{"formula": "IrRu3", "sg": "Pmmm", "xc": "GGA-PBEsol", "volume [Å³ per atom]": 13.5}
{"formula": "Fr2CdH4", "sg": "I4/mmm", "xc": "HSE", "volume [Å³ per atom]": 21.8}
{"formula": "K4PdPtS4", "sg": "Cm", "xc": "r²SCAN", "volume [Å³ per atom]": 24.9}
{"formula": "ordered BeSn0.5Si0.5As2", "sg": "I-4", "case": "-0.8% (110) biaxial strain", "xc": "vdW-DF-cx", "volume [Å³ per atom]": 20.4}
{"formula": "BeSe2Te2Zn3", "sg": "Pmm2", "xc": "r2SCAN+rVV10", "volume [Å³ per atom]": 23.8}
{"formula": "Al3CoTa2", "sg": "R-3m", "case": "at a pressure of 7.5 GPa", "xc": "DFT-LDA", "volume [Å³ per atom]": 13.6}
{"formula": "FrI6InLuRb", "sg": "F-43m", "xc": "r²SCAN", "volume [Å³ per atom]": 49.4}
{"formula": "Cu3Ni", "sg": "Pm-3m", "xc": "SCAN+rVV10", "volume [Å³ per atom]": 10.9}
{"formula": "SrRu2O6", "sg": "P-31m", "xc": "GAM", "volume [Å³ per atom]": 14.2}
{"formula": "CaO6TaV", "sg": "Cm", "xc": "vdW-DF2", "volume [Å³ per atom]": 13.9}
{"formula": "Cl6PbRbSb", "sg": "P312", "case": "at a pressure of 0.5 GPa", "xc": "PET-OMat-S (machine-learned potential)", "volume [Å³ per atom]": 35.6}
{"formula": "Ti3WAl4", "sg": "C2/m", "xc": "HISS", "volume [Å³ per atom]": 15.6}
{"formula": "Ni3Sb", "sg": "P63/mmc", "xc": "GGA-PBEsol", "volume [Å³ per atom]": 12.4, "measured": "Ni3Sb (Pmmn): volume 13.02 Å³/atom (diffraction)"}
{"formula": "PdV", "sg": "Pmma", "case": "-0.75% [100] uniaxial strain", "xc": "AM05", "volume [Å³ per atom]": 13.5}
{"formula": "CdNi4Sc", "sg": "F-43m", "case": "+1% [001] uniaxial strain", "xc": "r²SCAN", "volume [Å³ per atom]": 13.2}
{"formula": "Al4As3BSb2", "sg": "R3m", "xc": "PET-OMat-S (machine-learned potential)", "volume [Å³ per atom]": 24.3}